HSE06@PBE predicts that cubic perovskite lanthanum aluminate has a calculated smallest direct gap of 5.343 eV. Experimentally, LaAlO3 (perovskite, R-3c) has a band gap of 5.6 eV.
HSE06@PBE predicts that GeSi3O8 [C2] (-2.4% biaxial strain in the (001) plane) has a calculated smallest direct gap of 6.881 eV.
PBE0 predicts that TiSO5 [Pnma] has a calculated smallest direct gap of 4.324 eV.
rVV10 predicts that BN (boron nitride) [P6_3/mmc, hexagonal] ((0001) biaxial strain, ε = +3.6%) has a calculated smallest direct gap of 3.325 eV. Experiment gives BN (hexagonal (h-BN), P63/mmc) a smallest direct gap of 6.4 eV (film, 300 K, photocurrent spectroscopy).